Calculated properties

DFT-LDA gives a sheet of WS2 (P63/mmc) (3 layers) an ionization potential of 5.24 eV. Measurements on WS2 (R3m) find an ionisation energy of 5.74 eV (film, 1 layer).

GGA-PBE gives a neutral In monovacancy in ordered In0.5Al0.5As0.5Sb0.5 (No. 160) (pure-element reservoirs, 28-atom supercell) a defect formation energy of 3.21 eV.

WC predicts that Au substituting for Ag in Ag (Fm-3m) (1 in 27) (remark: doubtful) has a density of states within about 0.4 eV of the Fermi level of 0.287 states/eV per atom.

GGA-PBE predicts that a neutral Au vacancy in PdAu2 (I4/mmm) (27-atom cell) has a density of states within about 0.4 eV of the Fermi level of 0.479 states/eV per atom.

AM05 gives the neutral Al self-interstitial in ordered In0.5Ga0.25Al0.25N (No. 6) (pure-element reservoirs, 32-atom supercell) (remark: doubtful: it includes the strain energy of another functional's geometry) a defect formation energy of 4.20 eV.

GGA-PBEsol gives the (0001) surface of MgNi4S6 (No. 148) (10.7 Å thin film) a density of states within about 0.2 eV of the Fermi level of 0.760 states/eV per atom.

GGA-PBE gives a neutral S monovacancy (site 5 of 5) in ordered Mg0.4Zn0.6S (No. 8) (pure-element reservoirs, 30-atom supercell) a defect formation energy of 3.77 eV.

PET-OMat-S (machine-learned potential) predicts that Co3NiO6Pd2 (No. 12) has a volume of 10.4 Å³ per atom.

r²SCAN predicts that C5Mo3NNb3 (No. 157) has a lattice constant a of 5.208 Å and a lattice constant c of 5.686 Å.

GGA-PBE gives Fe replacing Si (site 1 of 2) in α-N4Si3 (1 in every 12 substituted) a lattice constant a of 7.844 Å, a lattice constant c of 5.704 Å, a mean distance from the doped site to its 4 nearest neighbours of 1.867 Å and a change in volume per atom of 1.857 %.

DFT-LDA gives the (001) surface of fcc Al (6.0 Å thin film) a surface energy of 1.13 J/m². As measured, Al (Fm-3m) has a mean surface energy of 0.98 J/m² (solid-vapor surface).

r²SCAN gives La replacing Pa in Pa3Sb4 (No. 220) (1 in every 12 substituted) a substitution energy of -1.62 eV.